Calculated properties

Co3Sn3Si (Cm, No. 8), +2% biaxial strain in the (001) plane
functional: PBEsol
N(E) within ~0.2 eV of E_F: 0.622 states/eV per atom
energy difference ΔE with respect to the unstrained lattice: 6.262 meV/atom
mean in-plane normal stress in the tension-positive convention: 2.951 GPa

GdPtGe3 (Cmmm, No. 65)
functional: PBE+U
a-axis lattice constant: 4.294 Å
unit-cell parameter b: 22.56 Å
length of lattice vector c: 4.232 Å

YAlO3 (yttrium orthoaluminate) (R32, No. 155)
functional: WC
remark: doubtful
hole effective mass (harmonic mean over directions): 1.679 mₑ

Ti4Ru2CN (P-3m1, No. 164)
functional: SevenNet-0 (machine-learned potential)
single-crystal elastic constant C44: 56.04 GPa
isotropic Poisson ratio (VRH): 0.388
longitudinal sound speed in the polycrystalline material: 7.028 km s⁻¹
transverse acoustic velocity v_T in polycrystalline form: 3.009 km s⁻¹
Debye temperature from elastic wave velocities: 432.1 K

In2O (indium suboxide) (Pn-3m, No. 224)
functional: PBE
atomic volume: 22.7 Å³/atom

NbW3S8 (Cm, No. 8)
functional: GFN1-xTB (tight binding)
atomic volume: 16.6 Å³/atom

cubic magnesium stannide, +1.5% shear strain between [001] and [110]
functional: PBE
lowest ω_opt(Γ) (< 0 if imaginary): 179.9 cm^-1

Al4AsSb3 (R3m)
functional: PBEsol
atomic volume: 27.7 Å³/atom

GaP (gallium phosphide) (Pa-3, No. 205)
functional: PBEsol
atomic volume: 18.4 Å³/atom
experimental value: GaP (F-43m): volume 20.24 Å³/atom (diffraction)

LiPbTiH6 (F-43m, No. 216), +1% biaxial strain in the (001) plane
functional: PET-OMat-S (machine-learned potential)
energy difference ΔE with respect to the unstrained lattice: 0.524 meV/atom
mean in-plane normal stress in the tension-positive convention: 0.708 GPa

cubic perovskite cesium lead bromide
functional: PBEsol
electron effective mass: 0.19 mₑ

ZrTi3NbN5 (I4mm, No. 107), -1.2% biaxial strain in the (001) plane
functional: PBEsol
calculated VBM–CBM gap: 0.00 eV

L21 TaRu2Al
functional: PBE
ΔH_f: -0.73 eV/atom

YGaO3 (P63cm, No. 185), on the lattice of ScGaO3
functional: r2SCAN
Voigt–Reuss–Hill shear modulus: 86.85 GPa
polycrystalline Young's modulus (Hill): 235.8 GPa
single-crystal elastic constant C11: 339.3 GPa
single-crystal elastic constant C12: 221.3 GPa
single-crystal elastic constant C13: 225.7 GPa
single-crystal elastic constant C33: 492.8 GPa

Sn2Si4C5Ge (Pm), -0.5% uniaxial strain along [100]
functional: PBE
maximum first-shell bond length around carbon: 2.215 Å
mean transverse strain ε_trans: 0.090 %

Mo2RuCo (P3m1, No. 156)
functional: PBEsol
remark: doubtful: the average over energy may be far from the value at the Fermi level itself, and can even change the other way
N(E) within ~0.2 eV of E_F: 1.033 states/eV per atom

Mg2ZnO3 (P-3m1, No. 164), -3% uniaxial strain along [0001]
functional: SevenNet-0 (machine-learned potential)
lowest ω_opt(Γ) (< 0 if imaginary): 147.1 cm^-1

Hf2Ta2NbC5 (R-3m, No. 166), -1% biaxial strain in the (0001) plane
functional: PBEsol
out-of-plane strain normal to (0001): 0.656 %

PbSeO3 (lead selenite), two-dimensional (2D) nanosheet, +0.75% biaxial strain in its plane
functional: PBEsol
IP: 5.99 eV

IrC (Pnma, No. 62)
functional: PBE
calculated VBM–CBM gap: 0.00 eV

WMoSe4 (P-6m2), -3.6% biaxial strain in the (0001) plane
functional: LDA
energy difference ΔE with respect to the unstrained lattice: 41.96 meV/atom
mean in-plane normal stress in the tension-positive convention: -9.976 GPa

tetragonal PbTiO3 (P4mm), at 8 GPa
functional: GLLB-SC
hole effective mass (harmonic mean over directions): 0.537 mₑ

CaMg4La (F-43m, No. 216)
functional: MACE-MPA-0 (machine-learned potential)
remark: without LO-TO splitting
maximum zone-center phonon frequency (no LO-TO splitting): 265 cm^-1

Cs2LiGaH4F2 (C2/m), +2% uniaxial strain along [001]
functional: LDA
remark: doubtful
hole effective mass (harmonic mean over directions): 0.789 mₑ

YW6P4Cl4 (P-1, No. 2), -0.8% uniaxial strain along [010]
functional: PET-MAD-S 1.6 (machine-learned potential)
energy difference ΔE with respect to the unstrained lattice: 0.508 meV/atom
applied uniaxial stress (σ > 0 for tension): -1.088 GPa

WMo2 (P-3m1, No. 164)
functional: EAM (force field)
remark: without LO-TO splitting
maximum zone-center phonon frequency (no LO-TO splitting): 254 cm^-1

rock-salt scandium nitride
functional: revTPSS
atomic volume: 11.5 Å³/atom
experimental value: volume 11.46 Å³/atom (diffraction)

CoAg (P63/mmc, No. 194), no spin
functional: PBE
a-axis lattice constant: 2.702 Å
length of lattice vector c: 8.941 Å
crystallographic density D_x: 9.795 g/cm³
average nearest-neighbor distance ⟨d_NN⟩: 2.702 Å

NaFeO2 (sodium ferrite) (C2/m, No. 12), +1% biaxial strain in the (001) plane
functional: r2SCAN
magnetic moment per atom: 0.00 μ_B/atom
experimental value: unstrained NaFeO2 (R-3m): saturation moment per atom 1.25 μB (in a saturating field, pulsed-field magnetization to 25 T)

Sc2Se2Te, two-dimensional (2D) nanosheet, +0.75% biaxial strain in its plane
functional: GLLB-SC
calculated lowest direct band-gap energy E_dir: 2.046 eV

Fe5ZnO8 (F-43m), -0.5% uniaxial strain along [111]
functional: MACE-MPA-0 (machine-learned potential)
remark: not the ground state
atomic volume: 11.5 Å³/atom

ordered Si0.5Sn0.5 (R-3m, No. 166), +2% biaxial strain in the (11-20) plane
functional: GFN1-xTB (tight binding)
energy difference ΔE with respect to the unstrained lattice: 6.770 meV/atom
mean in-plane normal stress in the tension-positive convention: 1.892 GPa